Computed values

In2NSb(11-20) in R3m, t_film = 3.9 Å
functional: DFT (PBEsol)
calculated smallest direct gap: 1.064 eV

InGa3N4 in P3m1, neutral N vacancy (site 1 of 4), 32-atom cell, from the pure elements
functional: DFT-LDA
remark: doubtful: it includes the strain energy of another functional's geometry
ΔEf: 3.85 eV

hexagonal cerous oxide(0001), t_film = 17.8 Å
functional: DFT (PBEsol)
density of states within about 0.2 eV of the Fermi energy: 1.743 states/eV per atom
spin polarization P close to the Fermi level: 96.66 %
maximum spin magnetic moment on a single atom: 0.913 μ_B

Zn2SSe in P3m1, neutral S monovacancy (V_S) (site 1 of 3), 48-atom cell, μi = μi(pure element)
functional: DFT-LDA
remark: doubtful: it includes the strain energy of another functional's geometry
ΔEf: 4.97 eV

LiAg, thin film exposing the (110) face, roughly 13 Å in thickness, outermost Li sites occupied by Ti
functional: DFT (PBE)
spin polarization P close to the Fermi level: 20.31 %
maximum spin magnetic moment on a single atom: 0.397 μ_B

Ti2CO in R-3m
functional: DFT (PBEsol)
lowest optical phonon frequency at Γ (imaginary shown as negative): 246.9 1/cm

MgCdZn2S4 in R3m, (11-20) surface, 9.8 Å film
functional: vdW-DF-cx
E_vac − E_CBM: 3.39 eV

wurtzite cadmium(II) telluride
functional: GLLB-SC
calculated Eg: 1.50 eV
expt.: CdTe (P63mc): band gap 1.47 eV (film, UV-Vis absorption)

SiGe in C2/c, (001) surface, 13.9 Å film, hydrogen-capped
functional: DFT (PBEsol)
IP: 4.71 eV

Ba2SrTi3O9 in Cmmm
functional: r2SCAN meta-GGA
unit cell dimension a: 5.618 Å
cell length b: 16.84 Å
cell length c: 3.969 Å
density: 5.749 g/cm3
mean nearest-neighbor separation: 2.142 Å
average nearest-neighbor distance around Ti (CN = 6): 1.985 Å

Bi2Te3 (bismuth(III) telluride) in R-3m, 2D sheet, 2L
functional: HSE06@PBE
IP: 5.08 eV
expt.: Bi2Te3 (R-3m): ionisation energy 5.3 eV (photoemission threshold)

Ag2MgZn3 in Cmcm
functional: PET-OMAD-S (machine-learned potential)
mean atomic volume: 15.8 A^3/atom

PbSbAsO6 in P312
functional: r2SCAN+rVV10
ΔEf: -1.57 eV/atom

InAl3 in Pmmm, (110) surface, 4.8 Å film
functional: DFT (PBE)
remark: doubtful
density of states within about 0.2 eV of the Fermi energy: 0.545 states/eV per atom

MgCdZnTe3(11-20) in P3m1, t_film = 9.1 Å
functional: PBE0@PBE
IP: 6.35 eV

Cd3Se2Te in Cmc21, neutral Te monovacancy (V_Te), 36-atom supercell
functional: DFT (PBEsol)
calculated largest Eg near the Fermi energy: 1.145 eV
calculated energy gap between occupied and unoccupied states: 1.145 eV